{"formula": "orthorhombic HfRh5", "sg": "Cmmm, No. 65", "case": "under 4 GPa pressure", "xc": "PBEsol", "DOS near E_F (about ±0.2 eV) [states/eV per atom]": 1.100}
{"formula": "rhombohedral AgAl3Cu3", "sg": "R3m, No. 160", "xc": "WC", "DOS near E_F (about ±0.2 eV) [states/eV per atom]": 0.301}
{"formula": "LaYFe2CSi2", "sg": "Cm", "case": "+2.4% uniaxial strain along [010], other dimensions held", "xc": "HSE06", "DOS near E_F (about ±0.2 eV) [states/eV per atom]": 0.274, "strain energy E_s [meV per atom]": 7.942, "applied uniaxial stress (σ > 0 for tension) [GPa]": 6.380}
{"formula": "rhombohedral Ta2W5", "sg": "R-3m, No. 166", "xc": "WC", "DOS near E_F (about ±0.2 eV) [states/eV per atom]": 0.379}
{"formula": "orthorhombic FeMn3Nb4", "sg": "Pmmm, No. 47", "case": "+1.6% isotropic strain within the (010) plane", "xc": "PBEsol", "DOS near E_F (about ±0.2 eV) [states/eV per atom]": 0.644, "spin polarization around the Fermi energy [%]": 42.40, "highest spin moment of any atom [Bohr magnetons]": 0.850, "strain energy E_s [meV per atom]": 6.624, "mean biaxial stress (tension positive) [GPa]": 4.880}
{"formula": "rhombohedral AuMg4PtRh2", "sg": "R-3m, No. 166", "case": "-1% isotropic strain within the (0001) plane", "xc": "MS0", "DOS near E_F (about ±0.2 eV) [states/eV per atom]": 0.144}
{"formula": "rhombohedral NbS2", "sg": "R-3m, No. 166", "case": "under uniaxial strain of -3% in the [11-20] direction", "xc": "rVV10", "DOS near E_F (about ±0.2 eV) [states/eV per atom]": 0.605, "Fermi velocity averaged over the Fermi surface [10⁵ m/s]": 4.327, "strain energy E_s [meV per atom]": 7.583, "applied uniaxial stress (σ > 0 for tension) [GPa]": -4.203}
{"formula": "D03 Fe3Ge", "xc": "SCAN+rVV10", "DOS near E_F (about ±0.2 eV) [states/eV per atom]": 0.756, "Fermi velocity averaged over the Fermi surface [10⁵ m/s]": 3.690, "spin polarization around the Fermi energy [%]": -46.21, "highest spin moment of any atom [Bohr magnetons]": 2.572, "measured": "Fe3Ge (Pm-3m): ordered moment = 2.2 μB (for Fe, magnetization and Mossbauer spectroscopy)"}
{"formula": "tetragonal Cr5Ir", "sg": "P4/mmm, No. 123", "case": "-1% isotropic strain within the (100) plane", "xc": "GAM", "remark": "doubtful: the run may have ended in a false, metastable or unconverged electronic or spin state", "DOS near E_F (about ±0.2 eV) [states/eV per atom]": 1.500, "spin polarization around the Fermi energy [%]": 30.25, "highest spin moment of any atom [Bohr magnetons]": 1.994}
{"formula": "tetragonal CaNPt", "sg": "P42/mmc, No. 131", "case": "fixed BaPtN cell", "xc": "PBEsol", "DOS near E_F (about ±0.2 eV) [states/eV per atom]": 0.304, "G_Hill [GPa]": 23.34, "Young's modulus (Voigt–Reuss–Hill average) [GPa]": 61.21, "stiffness matrix element C11 [GPa]": 213.7, "stiffness matrix element C12 [GPa]": 57.22, "stiffness matrix element C13 [GPa]": 3.70}
{"formula": "Fe2PdAl2B2", "sg": "Cmmm", "case": "-2.4% biaxial strain in the (001) plane", "xc": "HSE06", "DOS near E_F (about ±0.2 eV) [states/eV per atom]": 0.209, "spin polarization around the Fermi energy [%]": -12.29, "highest spin moment of any atom [Bohr magnetons]": 1.997}
{"formula": "orthorhombic SbSe", "sg": "Imm2, No. 44", "case": "-1.5% isotropic strain within the (010) plane", "xc": "LAK", "DOS near E_F (about ±0.2 eV) [states/eV per atom]": 0.047}
{"formula": "tetragonal BaCoP2V", "sg": "I-4m2, No. 119", "case": "under 3 GPa pressure", "xc": "WC", "DOS near E_F (about ±0.2 eV) [states/eV per atom]": 0.880, "spin polarization around the Fermi energy [%]": 37.29, "highest spin moment of any atom [Bohr magnetons]": 0.584}
{"formula": "tetragonal Gd2Pt5Si2", "sg": "P4/mmm, No. 123", "xc": "HSE06", "DOS near E_F (about ±0.2 eV) [states/eV per atom]": 0.290, "spin polarization around the Fermi energy [%]": -2.93, "G_Hill [GPa]": 57.59, "Young's modulus (Voigt–Reuss–Hill average) [GPa]": 154.3, "stiffness matrix element C11 [GPa]": 211.0, "stiffness matrix element C12 [GPa]": 109.8}
{"formula": "orthorhombic CuO2Sr", "case": "under uniaxial strain of +2% in the [010] direction", "xc": "r2SCAN+rVV10", "DOS near E_F (about ±0.2 eV) [states/eV per atom]": 0.362, "spin polarization around the Fermi energy [%]": -66.33, "highest spin moment of any atom [Bohr magnetons]": 0.564, "strain energy E_s [meV per atom]": 2.181, "applied uniaxial stress (σ > 0 for tension) [GPa]": 2.744}
{"formula": "tetragonal Au", "sg": "I4/mmm, No. 139", "xc": "LDA", "DOS near E_F (about ±0.2 eV) [states/eV per atom]": 0.282, "Fermi velocity averaged over the Fermi surface [10⁵ m/s]": 13.78}
{"formula": "trigonal S2V", "sg": "P-3m1, No. 164", "xc": "rev-vdW-DF2", "DOS near E_F (about ±0.2 eV) [states/eV per atom]": 0.726, "Fermi velocity averaged over the Fermi surface [10⁵ m/s]": 3.160}
{"formula": "monoclinic Mo3Ti4", "sg": "Cm, No. 8", "case": "-2% isotropic strain within the (010) plane", "xc": "PBEsol", "DOS near E_F (about ±0.2 eV) [states/eV per atom]": 1.174, "strain energy E_s [meV per atom]": 11.37, "mean biaxial stress (tension positive) [GPa]": -5.946}
{"formula": "orthorhombic AlCuIrNi", "sg": "Pmmm, No. 47", "xc": "r2SCAN", "DOS near E_F (about ±0.2 eV) [states/eV per atom]": 0.699, "Fermi velocity averaged over the Fermi surface [10⁵ m/s]": 3.465}
{"formula": "tetragonal CuHf2Ir3Si4", "sg": "P-4m2, No. 115", "xc": "HSE06", "DOS near E_F (about ±0.2 eV) [states/eV per atom]": 0.336}
{"formula": "hexagonal Au2CdGa", "sg": "P63/mmc, No. 194", "xc": "HSE06", "DOS near E_F (about ±0.2 eV) [states/eV per atom]": 0.167}
{"formula": "Mn6CAs2", "sg": "P-31m", "case": "at 10 GPa", "xc": "mBEEF", "remark": "doubtful: the cell isn't fully relaxed", "DOS near E_F (about ±0.2 eV) [states/eV per atom]": 0.988, "spin polarization around the Fermi energy [%]": -3.90, "highest spin moment of any atom [Bohr magnetons]": 2.086}
{"formula": "monoclinic AsBiGa2Ge2Sr4", "sg": "Pm, No. 6", "case": "fixed Sr4Al2Ge2BiAs cell", "xc": "mBEEF", "DOS near E_F (about ±0.2 eV) [states/eV per atom]": 0.260}
{"formula": "rhombohedral Bi3Se4", "sg": "R-3m, No. 166", "xc": "TM", "DOS near E_F (about ±0.2 eV) [states/eV per atom]": 0.378}